DFT results

compound; space group; system; expt.; theory; remark; result
Mg₃SSeTe; P3m1, trigonal; (112̄0) slab, 6.4 Å film; -; r2SCAN; -; theoretical energy band gap 2.92 eV
WTe₂ (tungsten telluride); R3m, rhombohedral; -; WTe2 (Pmn21): formation enthalpy = -38 kJ/mol (single crystal, 298.15 K, fluorine combustion calorimetry); PBE; doubtful: it includes the strain energy of another functional's geometry; heat of formation -0.05 eV atom⁻¹
AlInO₃; R32, rhombohedral; neutral V_In, 40-atom cell, from the pure elements; -; r2SCAN; doubtful: it includes the strain energy of another functional's geometry; formation energy E_f 7.82 eV
SbPO₄ (antimony(III) phosphate); P2₁/m, monoclinic; (010) slab, 14.6 Å film; -; PBEsol; -; "mean nearest-neighbour (NN) spacing 1.648 angstrom; film thickness (nucleus to nucleus) 13.10 angstrom; shortest interatomic distance 1.528 angstrom"
TaNbO₅; Pm, monoclinic; neutral V_Nb, 28-atom cell; -; LDA; -; "average outward breathing displacement of the defect's nearest neighbours 0.326 angstrom; maximum atomic displacement in the host lattice 1.435 angstrom"
ordered Ge₀.₇₅Si₀.₂₅; P6₃mc, hexagonal; (101̄0) slab, 10.3 Å film, hydrogen-capped; -; HSE06@PBE; -; IP 4.75 eV
Cs₂PtC₂; P3̄m1, trigonal; (112̄0) slab, 11.5 Å film; -; LDA; -; IP 2.23 eV
ordered SrZr₀.₅Ti₀.₅O₃; P4/m, tetragonal; -; -; WC; doubtful: it includes the strain energy of another functional's geometry; formation energy referenced to the P4/mbm phases of SrTiO₃ and SrZrO₃ 23.67 meV atom⁻¹
B-tantalum(V) oxide; C2/c, monoclinic; (001) slab, 10.7 Å film; -; HSEsol; -; IP 9.53 eV
InCu₃O₂; R3̄m, rhombohedral; (0001) slab, 6.5 Å film; -; LDA; doubtful: it includes the strain energy of another functional's geometry; surface energy 0.19 J/m²
Hf₄Zr₆AlVN₁₂; C2, monoclinic; -; -; SevenNet-0 (machine-learned potential); -; "speed of sound (shear waves, polycrystal) 3.185 km s⁻¹; elastic-constant Debye temperature TD 470.0 K"
ordered Cd₀.₅Hg₀.₅Se₀.₂₅Te₀.₇₅; P3m1, trigonal; -; -; Stillinger-Weber (force field); -; V/N 32.4 Å3/atom
LaZn2; Imma; -; formation enthalpy = -101.1 kJ/mol (powder, 298 K, solution calorimetry in liquid tin); PBEsol; -; heat of formation -0.35 eV atom⁻¹
ordered Ga₀.₅Al₀.₅As; P3m1, trigonal; -; -; PBEsol; -; theoretical energy band gap 0.92 eV
PtNiSi₂; Pmc2₁, orthorhombic; -; -; PBEsol; -; "unit cell dimension a 3.450 angstrom; b-axis length 5.771 angstrom; c 5.344 angstrom; calculated density 9.673 g/cm³; mean nearest-neighbour (NN) spacing 2.316 angstrom; shortest interatomic distance 2.295 angstrom"
Zr2TaTiSi8; C222; -; -; PBEsol; -; heat of formation -0.63 eV atom⁻¹
corundum vanadium trioxide; R3̄c, rhombohedral; (0001) slab, 9.5 Å film; -; RPBE; -; magnetic moment 0.61 μ_B/atom
BaTl2; P63/mmc; (11-20) surface, 10.5 Å film; -; PET-OMAD-S (machine-learned potential); -; surface energy 0.56 J/m²
ZnBi; Pbca, orthorhombic; (001) slab, 12.4 Å film; -; PBEsol; -; "mean nearest-neighbour (NN) spacing 2.644 angstrom; film thickness (nucleus to nucleus) 10.38 angstrom; shortest interatomic distance 2.535 angstrom"
ordered Cd₀.₅Zn₀.₅S; R3m, rhombohedral; (112̄0) slab, 4.0 Å film; -; HSE03; -; IP 6.63 eV
FeB-type titanium monosilicide; -; (001) slab, 5.0 Å film; -; PBEsol; -; electron work function 4.36 eV
ordered In₀.₅Ga₀.₅AlO₃; Cm, monoclinic; -; -; PBE; -; "calculated density 4.969 g/cm³; mean nearest-neighbour (NN) spacing 1.866 angstrom; unit cell dimension a 12.51 angstrom; b-axis length 3.103 angstrom; c 5.904 angstrom; conventional-cell β 102.8 deg"
PbSnSSe; R3m, rhombohedral; (112̄0) slab, 4.3 Å film; -; LDA; -; IP 4.90 eV
TiNbO₄; Cmmm, orthorhombic; neutral V_Ti, 24-atom cell; -; LDA; -; "average outward breathing displacement of the defect's nearest neighbours 0.176 angstrom; maximum atomic displacement in the host lattice 0.217 angstrom"